Compound  Symmetry  Case  Method  Remark  Result  experiment
CaMg6Gd  P-6m2  -  r2SCAN  -  V/N 26 Å^3/atom  -
Ti4Ru  R-3m  (11-20) surface, 4.4 Å film  r2SCAN  -  mean distance to the closest neighbouring atom 2.477 Å; vertical distance between the film's topmost and bottommost nuclei 2.252 Å; minimum interatomic distance 2.444 Å  -
rhombohedral HfSn3S7Se  R3m  Ga-on-Sn substitution, sublattice concentration 1/12  HSE06  doubtful: it includes the strain energy of another functional's geometry  substitutional energy 1.1 eV  -
BaCd2  Imma  (110) surface, 6.6 Å film  r2SCAN  -  work function 2.8 eV  -
orthorhombic Fr2NiH3F  Fmm2  -  PET-MAD-S 1.6 (machine-learned potential)  -  V/N 25 Å^3/atom  -
hexagonal VRu3  P63/mmc  (0001)-oriented surface, 4.2 Å thin film  HSE06  doubtful: it includes the strain energy of another functional's geometry  surface energy γ 2.4 J m⁻²  -
rhombohedral Ni2FeTaO6  R3  P-on-O substitution (site 1 of 2), sublattice concentration 1/24  PBEsol  -  net spin magnetic moment per cell 17 μ_B; maximum atom-resolved spin moment 3.671 μ_B  -
BaCuSi  P213  (001) surface, 9.8 Å film  PBEsol  -  work function 3.0 eV  -
tetragonal IrCuZnGa  I-4m2  (100)-oriented surface, 5.7 Å thin film  r2SCAN+SOC  -  surface energy γ 1.6 J m⁻²  -
stibnite Sb2S3  -  -  r2SCAN+D3(BJ)  -  a-axis length 11.45 Å; lattice parameter b 3.835 Å; c lattice constant 11.20 Å  a = 11.32, b = 3.833, c = 11.233 Å (diffraction, on the paper's own axes)
LaPO4  P6222  Sn substituting for P, 1 in 6  DD-r2SCANH  -  net spin magnetic moment per cell 1 μ_B; maximum atom-resolved spin moment 0.246 μ_B  -
tetragonal TiNbMoZn  P4mm  -  SevenNet-l3i5 (machine-learned potential)  -  V/N 16 Å^3/atom  -
tetragonal Ta4NbMo5  P4/mmm  -  r2SCAN+D3(BJ)-ATM+SOC  -  D(E) averaged from about 0.2 eV below to about 0.2 eV above EF 0.658 states/eV per atom  -
monoclinic LaTi3O7  P21/m  Cl-on-O substitution (site 5 of 7), sublattice concentration 1/28  HSE06  doubtful: a missing or small moment may come from starting with too little spin, or none  substitutional energy 4.4 eV  -
tetragonal Mn8Co  I4/mmm  -  PBEsol  not the ground state; doubtful  elastic stiffness c33 423.9 GPa; elastic stiffness c44 195.0 GPa; Poisson's ratio from the Hill-averaged bulk and shear moduli 0.304; polycrystalline longitudinal sound velocity 7.452 km s⁻¹; transverse acoustic velocity vT in polycrystalline form 3.956 km s⁻¹; θD^el 605.1 K  -
monoclinic YInGeS4  P21  Sc-on-Y substitution, sublattice concentration 1/4  HSE06  -  substitutional energy 0.9 eV  -
orthorhombic CaY2Se4  Imma  Cl-on-Se substitution (4-fold site), sublattice concentration 1/32  r2SCAN  doubtful  substitutional energy -0.4 eV  -
tetragonal La3ZnIn2  P4/mmm  (110)-oriented surface, 5.3 Å thin film  HSE03+SOC  doubtful: it includes the strain energy of another functional's geometry  surface energy γ 0.8 J m⁻²  -
hexagonal Ni3Pt  P63/mmc  -  r2SCAN  -  a-axis length 5.145 Å; c lattice constant 4.167 Å; mass density 12.90 g cm⁻³; mean distance to the closest neighbouring atom 2.531 Å; average distance between Pt and its 12 nearest neighbours 2.575 Å  -
monoclinic FeAg4Pd2Cu2  Cm  -  PBEsol  -  D(E) averaged from about 0.4 eV below to about 0.4 eV above EF 0.635 states/eV per atom; DOS spin polarization near EF -56.63 %; maximum atom-resolved spin moment 3.075 μ_B; ΔE_mix vs. Fmmm FePd6Cu2 and Fmmm FeAg6Cu2 -24.66 meV per atom  -
Ti2Ta  -  (10-11) thin film, around 9 angstroms thick, outermost titanium swapped out for scandium  WC  -  work function 3.7 eV  -
tetragonal Ca2PdIn  P4/mmm  neutral antisite Ca on the Pd sublattice, supercell size: 32 atoms, reference: pure elements  vdW-DF3-opt2  doubtful: it includes the strain energy of another functional's geometry  defect formation enthalpy ΔHf 1.9 eV  -
Pb3CdSn2Se6  P1  Ga substituting for Pb (site 1 of 3), 1 in 6  HSE06  -  calculated widest gap in the density of states around EF 0.231 eV; calculated occupied-unoccupied gap 0.000 eV  -
Zn7S5Te2  P1  Sb substituting for S (site 3 of 5), 1 in 10  r2SCAN  -  substitutional energy 3.0 eV  -